{"compound": "rhombohedral ordered In0.8Al0.2P", "space_group": "R3m", "system": "+2% strain along the [0001] axis, no transverse cell relaxation", "method": "DFT (PBEsol)", "average electron effective mass [mₑ]": 0.07}
{"compound": "rhombohedral HfY2BaO6", "space_group": "R32", "method": "DFT (PBEsol)", "V/N [Å³/atom]": 15.0}
{"compound": "trigonal NbTiHfN3", "space_group": "P3m1", "system": "(0001)-plane biaxial strain: -1.6%", "method": "DFT (PBEsol)", "density of states within about 0.2 eV of the Fermi energy [states/eV per atom]": 0.393, "total energy per atom referenced to zero strain [meV per atom]": 7.815, "average in-plane stress (tensile positive) [GPa]": -7.430}
{"compound": "hexagonal GaInLu2O6", "space_group": "P-6m2", "method": "DFT (r2SCAN)", "average electron effective mass [mₑ]": 0.38}
{"compound": "orthorhombic SnZrTe4", "space_group": "Cmmm", "method": "revTPSS", "density of states within about 0.2 eV of the Fermi energy [states/eV per atom]": 0.496}
{"compound": "monoclinic Zn6SnSeTe6", "space_group": "Cm", "method": "PET-OMAD-S (machine-learned potential)", "V/N [Å³/atom]": 26.9}
{"compound": "rutile SnO2", "space_group": "P42/mnm", "method": "SevenNet-0 (machine-learned potential)", "C44 [GPa]": 74.27, "VRH Poisson's ratio": 0.300, "longitudinal sound velocity vl (polycrystalline) [km s⁻¹]": 6.397, "transverse acoustic velocity vT in polycrystalline form [km s⁻¹]": 3.418, "elastic-constant Debye temperature TD [K]": 488.5, "measured": "C44 103.7 GPa (single crystal), Poisson's ratio 0.29 (single crystal, Voigt-Reuss-Hill average of ultrasonic elastic constants), longitudinal speed of sound 6.95 km/s (cassiterite), transverse speed of sound 3.809 km/s (single crystal, Voigt-Reuss-Hill average of ultrasonic elastic constants), Debye temperature 570 K"}
{"compound": "rhombohedral SnSi6C7", "space_group": "R3m", "method": "DFT (LDA)", "remark": "doubtful: it includes the strain energy of another functional's geometry", "E_form [eV per atom]": -0.03}
{"compound": "anticotunnite sodium monosulfide", "method": "DFT (PBEsol)", "V/N [Å³/atom]": 21.1, "measured": "Na2S (Fm-3m): volume 23.39 Å³/atom (diffraction)"}
{"compound": "rhombohedral GeC (germanium carbide)", "space_group": "R-3m", "system": "3 GPa", "method": "PBE+D3(BJ)", "remark": "doubtful", "average electron effective mass [mₑ]": 0.25}
{"compound": "trigonal Ga3InTe2Se2", "space_group": "P3m1", "system": "-2.4% (0001) biaxial strain, out-of-plane dimension fixed", "method": "vdW-DF-cx", "total energy per atom referenced to zero strain [meV per atom]": 10.60, "average in-plane stress (tensile positive) [GPa]": -2.595}
{"compound": "CsNaSn2Cl6", "space_group": "P4/mmm", "method": "PET-OMat-S (machine-learned potential)", "remark": "without LO-TO splitting", "highest-frequency Γ mode without LO–TO splitting [cm⁻¹]": 232}
{"compound": "monoclinic ordered Zr0.25Ti0.75Si", "space_group": "Pm", "method": "DFT (PBEsol)", "lattice parameter a [Å]": 5.056, "lattice constant b [Å]": 3.662, "lattice constant c [Å]": 6.594, "crystal density [g/cc]": 4.722, "mean nearest-neighbour (NN) spacing [Å]": 2.498, "cell angle beta (conventional cell) [°]": 90.67}
{"compound": "orthorhombic CuNiHf2", "space_group": "Amm2", "system": "(010)-plane biaxial strain: +0.8%", "method": "DFT (PBEsol)", "remark": "doubtful", "strain perpendicular to the (010) plane [%]": -1.063}
{"compound": "orthorhombic ScTaO4 (scandium orthotantalate)", "space_group": "Cmmm", "method": "DFT (LDA)", "remark": "doubtful", "average electron effective mass [mₑ]": 0.85}
{"compound": "monoclinic GaAlIn2Lu2N6", "space_group": "Pm", "system": "lattice parameters set to Sc2In2AlGaN6 values", "method": "DFT (PBE)", "mean nearest-neighbour (NN) spacing [Å]": 2.180, "average Lu-site bond length (6 nearest neighbors) [Å]": 2.280}